First-principles data

At the DFT (r2SCAN) level, cubic ordered MgSe0.875S0.125 in F-43m shows an enthalpy of formation of -1.49 eV atom⁻¹.
According to r2SCAN+rVV10, rhombohedral GaLaSe2 in R-3m has a density ρ of 5.23 g/cm3, an energy relative to competing phases of 207 meV/atom and a cohesive energy (E_coh) of 4.59 eV atom⁻¹.
According to r2SCAN+rVV10, V2O5 in Pnma has a cell volume per atom of 12.4 Å³/atom. Measurements on V2O5 (Pmmn) find a volume of 12.91 Å³/atom (diffraction).
According to DFT (r2SCAN), tetragonal strontium tungsten oxide has a compression modulus of 73 GPa. Experiment gives it a bulk modulus of 64 GPa.
According to DFT (r2SCAN), hexagonal Nb4CoSe8 in P63/mmc has an enthalpy of formation of -0.96 eV atom⁻¹.
At the r2SCANh level, monoclinic ordered MgGa2SiSb0.125As3.875 in Cm shows a magnetic moment of 0.00 μ_B/atom.
According to DFT (r2SCAN), cubic TaZr in Fd-3m (spin-unpolarized) has a calculated band-gap energy of 0.00 eV.
At the DFT (r2SCAN) level, orthorhombic CoCrP in Pnma shows a density ρ of 6.35 g/cm3, an energy relative to competing phases of 316 meV/atom, a cohesive energy (E_coh) of 4.11 eV atom⁻¹ and an electronic DOS g(E_F) of 0.45 per eV per atom.
At the DFT (r2SCAN) level, the (01-18) surface of CuPt-ordered InGaP2 in R3m shows a surface energy per unit area of 0.75 J m⁻².
At the DFT (r2SCAN) level, a (0001)-oriented surface of hexagonal SnAl3In2Sr5 in P-6m2 shows an E_ad (intact CH4, r2SCAN) of -0.15 eV.
At the r2SCAN+rVV10 level, NaCl-type mercuric telluride shows a compression modulus of 59 GPa. When HgTe (F-43m) is measured, the bulk modulus is 47.59 GPa.
According to DFT (r2SCAN), Ruddlesden–Popper antiperovskite Li7O2Br3 has an enthalpy of formation of -1.84 eV atom⁻¹.
At the optB86b-vdW level, rhombohedral ordered Ga0.0625Al0.9375SbO3 in R3 shows a magnetic moment of 0.00 μ_B/atom.
At the DFT (r2SCAN) level, Ca4PdCu3 in Pm shows an enthalpy of formation of -0.27 eV atom⁻¹.
According to DFT (r2SCAN), La2PdGa12 in P4/nbm has a cell volume per atom of 19.6 Å³/atom. As measured, it has a volume of 19.34 Å³/atom (diffraction).
According to r2SCAN+U, Ti2VO5 in C2/c has a density ρ of 4.40 g/cm3 and an energy relative to competing phases of 11 meV/atom.
At the DFT (r2SCAN) level, a neutral missing Ga atom (v_Ga) in tetragonal Ga2BiSe4 in P4/nnc shows a change in net magnetic moment per vacancy of 1 Bohr magnetons.
At the r2SCAN+U level, a (101)-oriented surface of triclinic Cr8Y7LuTe8O48 in P-1 (remark: may be polar) shows a surface energy per unit area of 1.35 J m⁻².
At the DFT (r2SCAN) level, an O self-interstitial (O_i) in triclinic FeCo3La4O12 in P-1 shows a binding energy (BE) of one additional O atom of -1.47 eV, a relaxation volume of one O interstitial of 11.8 Å^3, a total magnetic moment of the cell with one extra O atom relative to the pristine cell of 0.00 Bohr magnetons and a magnitude of the volume change on inserting one O atom of 11.82 Å^3.
At the DFT (r2SCAN) level, triclinic CrCd15Si16N32 in P1 shows an enthalpy of formation of -0.73 eV atom⁻¹.
According to DFT (r2SCAN), orthorhombic Pb7Cu9Ho8 in Fmm2 (spin-unpolarized) has an enthalpy of formation of -0.41 eV atom⁻¹.
At the DFT (r2SCAN) level, K2CdSnO4 in C2 shows an electronic contribution to the dielectric constant from r2SCAN of 3.36.
According to r2SCAN+rVV10, Li2PbI4 in Cmmm has an enthalpy of formation of -1.07 eV atom⁻¹.
At the derived from a search for surface states (r2SCAN+rVV10) level, monoclinic Zn2HgTe3 in Cc (remark: may differ on a face or cut of like energy) shows a semilocal E_g(surface)/E_g(bulk) of 100 %.
At the DFT (r2SCAN) level, a (110)-oriented surface of cubic ordered In0.875Al0.125P in F-43m shows a surface energy per unit area of 0.75 J m⁻².
At the DFT (r2SCAN) level, Mg4ZnSe5 in Cmc21 shows a density ρ of 3.63 g/cm3, an energy relative to competing phases of 7 meV/atom and a cohesive energy (E_coh) of 3.44 eV atom⁻¹.
According to r2SCAN+D4, monoclinic GaAgP2S6 in C2 has a magnetic moment of 0.00 μ_B/atom.
According to DFT (r2SCAN), orthorhombic CdCu2SiSe3S in Pmn21 has a cell volume per atom of 21.5 Å³/atom.
According to r2SCAN+rVV10, monoclinic HgTl2Br8 in C2/m has a density ρ of 5.96 g/cm3, an energy relative to competing phases of 20 meV/atom and a cohesive energy (E_coh) of 2.12 eV atom⁻¹.
At the r2SCAN+rVV10 level, trigonal Sn2AgTe3 in P-3m1 shows a magnetic moment of 0.00 μ_B/atom.
At the r2SCAN+rVV10 level, monoclinic ordered AgInTe1.5Se0.5 in C2 shows an enthalpy of formation of -0.36 eV atom⁻¹.
At the DFT (r2SCAN) level, tetragonal Rh5Sc4Ca in P4/mmm shows a mean E_vac for a set of vacancies of 1.68 eV.